DFT results

LAK predicts that SeTe₃W₂ (P3m1) (remark: doubtful: it includes the strain energy of another functional's geometry) has a formation energy per atom of 0.0 eV atom⁻¹.
MACE-MPA-0 (machine-learned potential) gives LaAgZnAs2 (P3m1) (+5.4% shear strain between [1-100] and [0001]) a lowest ω_opt(Γ) (< 0 if imaginary) of 58.96 cm-1.
DFT-PBEsol predicts that In₃Ni₂ (P3̄m1) (+1% (112̄0) biaxial strain) (remark: doubtful) has an E_strained − E_unstrained of 1.772 meV per atom.
MACE-MPA-0 (machine-learned potential) predicts that LiS₂Sb (P4/mmm) has a formation energy per atom of -0.6 eV atom⁻¹.
PET-OMAD-S (machine-learned potential) gives GaIn₃N₄ (P4̄3m) a formation energy per atom of -0.1 eV atom⁻¹.
SevenNet-0 (machine-learned potential) gives SnSiO4 (Cc) (-1.5% uniaxial strain along [100], other dimensions held) an E_strained − E_unstrained of 0.765 meV per atom and a σ (uniaxial, tension positive) of -0.731 GPa.
LDA (VWN) gives a 2D sheet of MoTe₂ (uniaxial strain ε_xx = +3%, x ∥ shortest lattice vector) (remark: doubtful) a density of states within about 0.2 eV of the Fermi energy of 0.153 states/eV per atom.
MACE-MPA-0 (machine-learned potential) predicts that B2 NiAl (Pm-3m) (+1.2% uniaxial strain along [001]) (remark: without LO-TO splitting) has a top zone-centre optical mode of 275 cm-1.
DFT (LDA) gives Al₂AsP (P4̄m2) (-3% strain applied along the [001] axis) a cell volume per atom of 21 Å³ per atom.
DFT-PBEsol predicts that BiTaO4 (P-1) (at 5 GPa) has a lattice parameter a of 5.493 Å, a lattice constant b of 7.547 Å, a length of lattice vector c of 7.655 Å, a mass per unit volume of 9.735 g/cc, an average nearest-neighbor distance of 1.998 Å and an average of the 6 shortest interatomic distances from the Ta site of 1.978 Å. When BiTaO4 (P-1) is measured, a = 5.588 Å (neutron powder diffraction, on the paper's own axes). When BiTaO4 (phase not stated) at ambient pressure is measured, the density is 9.149 g/cm³ (from XRD lattice parameters).
PET-OMat-S (machine-learned potential) predicts that GeSi₃Ti₃V (Pm) has a B_0 of 144 GPa.
SevenNet-l3i5+D3(BJ) (machine-learned potential) gives ClPZn₂ (P3m1) (+1% (0001) biaxial strain) a cell volume per atom of 23 Å³ per atom.
HSE06@PBE predicts that NbO₄Sb (P1̄) (fixed AsNbO₄ cell) has a theoretical electronic band gap of 3.8 eV. As measured, unstrained NbO4Sb (Pna21) has a band gap of 3.1 eV (powder).
PET-MAD-S 1.6+D3(BJ) (machine-learned potential) predicts that Ga2TeSe (R3m) has a B_0 of 29 GPa.
PET-OMat-S (machine-learned potential) gives Si8C3Ge5 (Cm) a B_0 of 90 GPa.
DFT-r2SCAN gives CuAu-ordered AlGaN₂ (P4̄m2) a formation energy per atom of -1.2 eV atom⁻¹.
DFT (LDA) predicts that Mo₂S₃Se₅W₂ (P3m1) (-1% (0001) biaxial strain) has a hole eff. mass (directional harmonic avg.) of 0.973 m_0.
DFT (LDA) predicts that KMgSb (P4/nmm) (-4.5% (110) biaxial strain) has a lowest ω_opt(Γ) (< 0 if imaginary) of 77.46 cm-1.
r2SCAN+D3(BJ) predicts that As₂Ga₃P (Imm2) (remark: doubtful: it includes the strain energy of another functional's geometry) has an energy per atom referenced to the Pmn21 atomic arrangement of -1.020 meV per atom.
DFT-PBE predicts that Ba₂I₂O (Cmmm) (-1% strain applied along the [010] axis) has a cell volume per atom of 36 Å³ per atom.
DFT-r2SCAN predicts that CrNa₂O₉Ti₃ (C2/m) has a net magnetic moment μ of 0.1 μB per atom.
DFT-r2SCAN predicts that AlN₄Sc₂Y (P2/m) has a VRH shear modulus G of 136.8 GPa, an E_Hill of 334.8 GPa, a Poisson's ratio ν_H in the Hill approximation of 0.223, an aggregate compressional wave velocity V_P of 9.062 km s⁻¹ and a polycrystalline transverse sound velocity of 5.408 km s⁻¹.
DFT (LDA) gives Cd₂SSe (P3m1) an electron effective mass of 0.06 m_0.
DFT-r2SCAN predicts that IrRu (P4/mmm) has a cell volume per atom of 14 Å³ per atom.
PBE+D3(BJ) predicts that LaAlS3 (I-4m2) has a lowest ω_opt(Γ) (< 0 if imaginary) of 15.64 cm-1.
DFT-PBE predicts that Fe4PtNi3 (Cmmm) (+2% uniaxial strain along [010], other dimensions held) has an average nearest-neighbor distance of 2.529 Å, a shortest Pt–X distance (X in the first shell) of 2.566 Å and a longest Pt bond length in the first coordination shell of 2.621 Å.
MACE-MPA-0 (machine-learned potential) predicts that a 2D sheet of I₂Mg (ΔL/L_0 = +1.6% along the in-plane direction orthogonal to a shortest lattice vector, other dimensions clamped) has a lowest ω_opt(Γ) (< 0 if imaginary) of 56.93 cm-1.
PET-OMat-S (machine-learned potential) predicts that B2 CoFe (+1% strain applied along the [111] axis) has a cell volume per atom of 12 Å³ per atom. Experimentally, unstrained CoFe (Pm-3m) has a volume of 11.66 Å³/atom (diffraction).
DFT-r2SCAN gives rock-salt SnP (Fm-3m) a cell volume per atom of 21 Å³ per atom.
PBE+D3(BJ) gives Bi₂Cl₈Hg₃S₂ (C2/m) (-2% (001) biaxial strain) a cell volume per atom of 26 Å³ per atom. Measurements on unstrained Bi2Cl8Hg3S2 (C2/m) find a volume of 26.40 Å³/atom (293 K, diffraction).
DFT-PBEsol predicts that Cd₂SeTe₄Zn₃ (R3m) ([11̄00] axis strained by -2.4%, remaining dimensions unchanged) has a hole eff. mass (directional harmonic avg.) of 0.226 m_0, an E_strained − E_unstrained of 4.595 meV per atom and a σ (uniaxial, tension positive) of -1.942 GPa.
DFT (LDA) predicts that WMoGe2Si2 (P4mm) has a density of states within about 0.2 eV of the Fermi energy of 0.178 states/eV per atom.